[PBEsol] GaAlPSb (R3m, no. 160) (remark: without LO-TO splitting): highest phonon wavenumber at q = 0 (without LO–TO splitting) = 378 cm-1
[LDA] WO2 (C2/c): N(E) within ~0.2 eV of EF = 0.374 states/eV per atom
[Stillinger-Weber (force field)] CdHgSTe (R3m, no. 160): Voigt–Reuss–Hill shear modulus = 20.51 GPa, Hill Young's modulus EH = 54.01 GPa, elastic constant C11 = 75.02 GPa, elastic constant C12 = 34.39 GPa, elastic constant C13 = 34.07 GPa, elastic constant C33 = 88.02 GPa
[r²SCAN+D3(BJ)] chalcopyrite ZnGeAs2, biaxial ε∥ = +2.4%, (110) plane: V/N = 23.0 A^3/atom; vs expt.: unstrained ZnGeAs2 (I-42d): volume = 22.40 Å³/atom (diffraction)
[r²SCAN] Sc5Y3N8 (P4mm, no. 99): conduction-band effective mass = 0.24 m_0
[HSE03+SOC] Hf2ZrTi3N6 (C2/m, no. 12), +0.8% uniaxial strain parallel to [100]: N(E) within ~0.4 eV of EF = 0.334 states/eV per atom, energy difference ΔE with respect to the unstrained lattice = 0.827 meV atom⁻¹, tension-positive uniaxial stress = 3.045 GPa
[PBEsol] GaBNP (P3m1, no. 156), biaxial ε∥ = -2.4%, (0001) plane: lowest q = 0 optical phonon frequency ν_opt (minus sign if imaginary) = 157.3 cm-1, average lattice thermal conductivity at 300 K = 180.6 W/(m K), lattice thermal conductivity κ⊥ (normal to c) at 300 K = 210.1 W/(m K), c-axis κ_lat at 300 K = 121.8 W/(m K), isotropic average of the lattice thermal conductivity tensor at 300 K in the absence of isotopic disorder = 195.8 W/(m K)
[PBEsol] In3Al2P4Sb (R3m, no. 160) (remark: without LO-TO splitting): highest phonon wavenumber at q = 0 (without LO–TO splitting) = 433 cm-1
[BLYP] Na2CdS2 (P3m1, no. 156): hole eff. mass (directional harmonic avg.) = 0.493 m_0
[GLLB-SC] CdHg2S2Se (C2): hole eff. mass (directional harmonic avg.) = 0.928 m_0
[rSCAN] Zr3In (P63/mmc): enthalpy of formation = -0.28 eV per atom
[r²SCAN] K2NaIrH6 (Fm-3m), +1.6% biaxial strain in the (110) plane, other dimensions held: energy difference ΔE with respect to the unstrained lattice = 1.616 meV atom⁻¹, ⟨σ∥⟩ (tension positive) = 1.206 GPa